Simulation summary

TiIr<sub>2</sub>Ga (space group I4/mmm) ([001] axis strained uniaxially by -2%) was studied in HSE12s, where its volume equals 14.0 Å³ per atom. RbBeP (space group P6<sub>3</sub>/mmc) was studied in r2SCAN+D4, where its volume equals 22.3 Å³ per atom. Within r2SCAN, TaW5Mo (space group Fmm2) (-1.5% biaxial strain in the (001) plane) is found to have a volume of 15.8 Å³ per atom. Within r2SCAN+D4, Li<sub>3</sub>AgAl<sub>4</sub>O<sub>8</sub> (space group R-3m) is found to have a volume of 10.0 Å³ per atom. Within PET-OMAD-S (machine-learned potential), Zr<sub>3</sub>CP (space group Cmcm) is found to have a volume of 16.2 Å³ per atom. Within PBEsol, Ta<sub>3</sub>Rh<sub>3</sub>Cu<sub>4</sub> (space group P3m1) is found to have a volume of 14.2 Å³ per atom. Within r2SCAN, SrZrTeO6 (space group P312) is found to have a volume of 14.9 Å³ per atom. Within SevenNet-0 (machine-learned potential), Li3SbSSe3 (space group R3m) is found to have a volume of 32.0 Å³ per atom. Lu<sub>2</sub>CS (space group R-3m) was studied in PET-MAD-S 1.6 (machine-learned potential), where its volume equals 17.2 Å³ per atom. Within r2SCAN, beta-beryllium oxide is found to have a volume of 7.1 Å³ per atom. Measurements on it find a volume of 6.97 Å³/atom (diffraction). In<sub>3</sub>AlSb<sub>4</sub> (space group P2/m) was studied in PET-OMat-S (machine-learned potential), where its volume equals 27.9 Å³ per atom. Within PET-OMat-S (machine-learned potential), Zr<sub>8</sub>Ru<sub>3</sub>Pd (space group P4/mmm) is found to have a volume of 19.4 Å³ per atom. K2NiF4-type strontium orthostannate (space group I4/mmm) was studied in rigid-ion Morse (force field), where its volume equals 15.0 Å³ per atom. PdAl<sub>2</sub> (space group Fm-3m) (P = 4 GPa) was studied in r2SCAN, where its volume equals 16.6 Å³ per atom. Sr3HfTiO7 (space group I4mm) was studied in PBEsol, where its volume equals 13.7 Å³ per atom. Au2Al2C3 (space group R3m) was studied in LDA, where its volume equals 12.9 Å³ per atom. Sr3ZnS4 (space group P4/mmm) was studied in LDA, where its volume equals 23.7 Å³ per atom. Within r2SCAN, La<sub>4</sub>Y<sub>4</sub>SnGe<sub>3</sub>N<sub>2</sub> (space group Amm2) is found to have a volume of 25.5 Å³ per atom. AcMnTeO<sub>6</sub> (space group P312) was studied in SevenNet-0 (machine-learned potential), where its volume equals 14.9 Å³ per atom. Al2TiO5 (space group Pnnm) was studied in r2SCAN, where its volume equals 11.7 Å³ per atom. CClN (space group Imm2) was studied in rVV10, where its volume equals 20.6 Å³ per atom. Experiment gives CClN (Pmmn) a volume of 21.63 Å³/atom (diffraction). Within PET-OMat-S (machine-learned potential), NbMo<sub>3</sub> (space group P2<sub>1</sub>/m) is found to have a volume of 16.7 Å³ per atom. Hf<sub>2</sub>V (space group C2/m) was studied in HSE06, where its volume equals 19.6 Å³ per atom. CuGaSnSe<sub>4</sub> (space group I-4) (biaxially strained by +2% in the (001) plane) was studied in PBEsol, where its volume equals 24.8 Å³ per atom. Within PBEsol, MoAs2 (space group C2/m) (+2% biaxial strain in the (010) plane) is found to have a volume of 17.0 Å³ per atom. As measured, unstrained MoAs2 (C2) has a volume of 16.77 Å³/atom (diffraction). Within HSE06, kesterite copper cadmium germanium selenide is found to have a volume of 23.5 Å³ per atom. Zr<sub>3</sub>Ti<sub>3</sub>C<sub>2</sub>N<sub>4</sub> (space group Pmm2) ([010] axis strained uniaxially by -1.2%) was studied in r2SCAN, where its volume equals 11.1 Å³ per atom. Mg<sub>4</sub>SnSiO<sub>8</sub> (space group P3m1) was studied in rigid-ion Morse (force field), where its volume equals 11.7 Å³ per atom. Within LDA, CaScSb<sub>2</sub> (space group I4/mmm) is found to have a volume of 26.3 Å³ per atom. Within MS-B86bl, CaAl<sub>2</sub>Te<sub>4</sub> (space group I422) is found to have a volume of 32.7 Å³ per atom. Within HSE06, Cu<sub>2</sub>CdO<sub>4</sub> (space group I4<sub>1</sub>/a) (biaxially strained by +1.5% in the (001) plane) is found to have a volume of 11.0 Å³ per atom. Within MACE-MPA-0 (machine-learned potential), Pd<sub>2</sub>Pt<sub>7</sub>AuAg (space group Cm) (biaxially strained by +0.5% in the (010) plane) is found to have a volume of 15.9 Å³ per atom.